Crystal & Space group & Case & Functional & Remark & Calculated energy band gap [eV] & measured \\
\hline
Cd2Zn2Se3Te & C2 & - & evGW0@r²SCAN & - & 1.82 & - \\
tetragonal MgCu$_{2}$GeSe$_{4}$ & I-4 & - & HSE & - & 1.28 & - \\
W2GaC & P63/mmc & - & BLYP & - & 0.00 & - \\
tetragonal HfNb$_{3}$N$_{2}$ & P4mm & - & HSE & - & 0.00 & - \\
Ge2N2O & Cmc21 & +1.12% shear strain between [100] and [010] & DD-r²SCANH & - & 5.51 & - \\
orthorhombic CO$_{2}$ (carbon dioxide) & Cmce & - & evGW0@PBEsol & - & 10.85 & - \\
CaPdP & P63/mmc & on the lattice of SrPdP & GGA-PBEsol & - & 0.00 & - \\
monoclinic Hf$_{2}$InTe$_{4}$ & P2/m & - & SG4 & - & 0.00 & - \\
monoclinic Ba$_{3}$Sr$_{3}$Ir$_{3}$Al$_{2}$Ga & Cm & -0.8% uniaxial deformation along [010] & HSEsol & - & 0.00 & - \\
rhombohedral VPbO$_{2}$ & R-3m & - & HISS & - & 0.00 & - \\
trigonal WInO$_{4}$ & P-3m1 & - & HSE & - & 5.21 & - \\
orthorhombic Al$_{2}$BAs$_{3}$ & Imm2 & [001], [100] shear strain component = +2.25% & GW (G₀W₀@r²SCAN) & - & 1.47 & - \\
orthorhombic Bi$_{2}$GeO$_{5}$ & Cmc2$_{1}$ & +2% (100) biaxial strain, out-of-plane dimension fixed & HSE & - & 3.72 & Bi2GeO5 (orthorhombic, Cmc21): optical gap 3.35 eV (powder, nanostructure, from absorption edge near 370 nm, nanosheet microflowers, UV-vis diffuse reflectance) \\
Sc2Si4O11 & P-1 & - & HSE06+D3 & - & 6.08 & - \\
manganese aluminium boride MAB phase & - & -2% uniaxial deformation along [001] & PBEsol+DMFT & - & 0.00 & unstrained Mn2AlB2 (Cmmm): band gap 0 eV (metallic, no gap) \\
monoclinic ordered PbSn$_{3}$Se$_{3.5}$S$_{0.5}$ & Cm & (010)-plane biaxial strain: +2% & HSE & - & 0.80 & - \\
orthorhombic dibismuth triselenide & Pnma & (001)-plane biaxial strain: -1.5% & HSE & - & 1.55 & unstrained Bi2Se3 (tetradymite, R-3m): band gap 0.27 eV (298 K) \\
ilmenite-type zinc metasilicate & R-3 & - & HSE12 & - & 6.45 & - \\
monoclinic AuBi$_{3}$O$_{6}$ & P2/m & - & B3LYP & - & 2.70 & - \\
trigonal ordered Ga$_{0.5}$Al$_{0.5}$As & P3m1 & - & HSE & - & 1.62 & - \\
Hf3Ti2In3 & Immm & +1.2% shear strain between [001] and [100] & HSE & - & 0.00 & - \\
cubic ScIr$_{2}$Hf & Fm-3m & - & v2-sregTM & - & 0.00 & - \\
monoclinic CuAgGeS$_{3}$ & Cm & (001)-plane biaxial strain: -0.75% & HSEsol & - & 0.63 & - \\
monoclinic C$_{6}$Br$_{6}$ & P2$_{1}$/c & - & r²SCAN50 & - & 6.24 & - \\
monoclinic C$_{8}$H$_{4}$As$_{2}$ & P2$_{1}$/c & at 3 GPa & rVV10 & - & 0.00 & - \\
monoclinic C$_{6}$H$_{6}$N$_{2}$O$_{4}$S & Cc & at 3 GPa & M06-HF & - & 9.11 & - \\
tetragonal Y$_{2}$Pt$_{5}$P$_{2}$ & P4/mmm & cell parameters taken from Y$_{2}$Rh$_{5}$P$_{2}$ & GGA-PBEsol & - & 0.00 & - \\
orthorhombic ordered Si$_{0.5}$Ge$_{0.4}$Sn$_{0.1}$ & Imm2 & -1.2% uniaxial deformation along [001] & GFN1-xTB (tight binding) & doubtful: the gap is so narrow that the bands may be crossed or inverted & 0.08 & - \\
monoclinic C$_{2}$H$_{4}$Sb$_{4}$ & Cc & - & revM06 & - & 2.86 & - \\
monoclinic H$_{4}$CrO$_{2}$Cl$_{2}$ & C2/m & up-up-down spin configuration & OFR2 & - & 0.95 & - \\
orthorhombic ordered Li$_{4}$Sn$_{0.5}$Si$_{0.5}$O$_{4}$ & Amm2 & - & mBJ & - & 5.35 & - \\
orthorhombic NiSi (nickel monosilicide) & Pmmn & [010], [100] shear strain component = +5.4% & HSEsol & - & 0.00 & unstrained NiSi (Pnma): band gap 0 eV (metallic, no gap) \\